[SG4] tetragonal ZrNiCuSi2 [I-4m2, tetragonal]: volume = 14 Å³ per atom
[PET-OMat-S (machine-learned potential)] hexagonal MoP, (11-20) biaxial strain, ε = -1%: volume = 14 Å³ per atom; vs measured: unstrained MoP (P-6m2): volume 14.35 Å³/atom (diffraction)
[PET-MAD-S 1.6+D3(BJ) (machine-learned potential)] cubic ordered Mg0.25Zn0.75O [P-43m, cubic], external pressure of 2 GPa: volume = 12 Å³ per atom
[LDA] Na2PbI4 [Cmmm], -1.2% biaxial strain in the (001) plane: volume = 35 Å³ per atom
[r²SCAN] Ag2Tl [Cm]: volume = 21 Å³ per atom
[r2SCAN+SOC] SrMg2Sn2 [I4/mmm]: volume = 28 Å³ per atom
[PBEsol] hexagonal In2As [P63/mmc, hexagonal]: volume = 23 Å³ per atom
[optB88-vdW] tetragonal FePt2Cu [P4/mmm, tetragonal]: volume = 14 Å³ per atom